BP, sheet; PBEsol; ionization potential 5.16 eV
trigonal YScAlN3 (11-20) (P3m1, no. 156), slab thickness = 8.0 Å; HSE06; ionization potential 3.69 eV
alpha-GeSe (Pnma, no. 62), two-dimensional structure, 3 monolayers; LDA; ionization potential 4.78 eV [expt.: GeSe (orthorhombic layered, Pnma): ionisation energy = 5.48 eV (XPS)]
tetragonal MgTaNbO6 (100) (P-42_1m, no. 113), slab thickness = 9.5 Å; HSE06; ionization potential 9.15 eV
K4OI2 (I4/mmm), (100) surface, 5.4 Å film; PBE; ionization potential 3.10 eV
wurtzite SiGe (10-10) (P6_3mc, no. 186), film thickness: 16.9 Å, termination: H; SCAN; ionization potential 4.49 eV
monoclinic In3GaTe4 (Pm, no. 6), two-dimensional structure, number of layers: 1; r2SCAN+rVV10 (remark: doubtful); ionization potential 5.68 eV
trigonal GaScO3 (P3m1, no. 156), two-dimensional structure, number of layers: 1; PBEsol (remark: doubtful); ionization potential 6.16 eV